First-principles data

compound, space group, system, method, remark, calculated electronic band gap [eV], measured
SrAg2GeS4, Pmn21, "(110) surface, 10.6 Å film", HSEsol, -, 2.58, "bulk SrAg2GeS4 (tetragonal Ag2BaGeS4 type, I-42m): band gap 1.73 eV (powder, diffuse reflectance)"
BaAgBi, P-6m2, -, N12-SX, -, 0.00, -
silver aluminium diselenide, P3m1, "(11-20) surface plane, 5.6 Å film", DFT-PBEsol, "doubtful: the cells may differ in a second way, such as a distortion that only some of them made, so their differences needn't come from the stated change", 1.64, bulk AgAlSe2 (I-42d): band gap 2.5 eV
Ba3Ca, P4/mmm, "(110) surface plane, 13.5 Å film", DFT-HSE06, -, 0.00, -
Co3CuAl4, P2/m, -, DFT-r2SCAN, -, 0.00, -
TiTe4, P4/mcc, "(110) surface plane, 13.7 Å film", mBEEF, -, 0.00, -
Bi3SbTe6, P21/m, "(010) surface, 6.5 Å film", HISS, "doubtful: the run may have ended in a false, metastable or unconverged electronic or spin state", 0.00, -
Ag2F5, C2/c, "(100) surface plane, 13.5 Å film", DFT-PBEsol, -, 0.00, -